{"compound": "GeSiO4", "space_group": "P2_1, No. 4", "method": "PET-OMat-S (machine-learned potential)", "volume [Å³/atom]": 15.4}
{"compound": "Ga2AlInO6", "space_group": "R3, No. 146", "method": "GGA-PBE", "volume [Å³/atom]": 10.4}
{"compound": "LiMgAs", "space_group": "P4/nmm, No. 129", "method": "PET-MAD-S 1.6 (machine-learned potential)", "volume [Å³/atom]": 17.4}
{"compound": "Cs2Se3", "space_group": "Cmc21", "lab value": "volume = 37.86 Å³/atom (diffraction)", "method": "GGA-PBE", "volume [Å³/atom]": 40.8}
{"compound": "BSb", "space_group": "F-43m", "method": "SevenNet-l3i5 (machine-learned potential)", "volume [Å³/atom]": 18.4}
{"compound": "SnGeO4", "space_group": "Cmmm, No. 65", "method": "MACE-MPA-0+D3(BJ) (machine-learned potential)", "volume [Å³/atom]": 10.9}
{"compound": "MgSiN2", "space_group": "P3m1, No. 156", "method": "SevenNet-0 (machine-learned potential)", "volume [Å³/atom]": 11.2}
{"compound": "AlIn5N6", "space_group": "P31m, No. 157", "method": "GGA-PBE", "volume [Å³/atom]": 15.0}
{"compound": "AgSbSe2", "space_group": "P4/mmm, No. 123", "method": "GGA-PBEsol", "volume [Å³/atom]": 22.7}
{"compound": "Ti3CrFe4S8", "space_group": "P-3m1, No. 164", "method": "GGA-PBE", "volume [Å³/atom]": 14.5}
{"compound": "SiO2", "space_group": "I-4, No. 82", "lab value": "SiO2 (P3121): volume = 12.56 Å³/atom (diffraction)", "method": "GGA-PBE", "volume [Å³/atom]": 16.5}
{"compound": "In6Al5GaS6Se6", "space_group": "P31m", "method": "PET-OMat-S+D3(BJ) (machine-learned potential)", "volume [Å³/atom]": 25.1}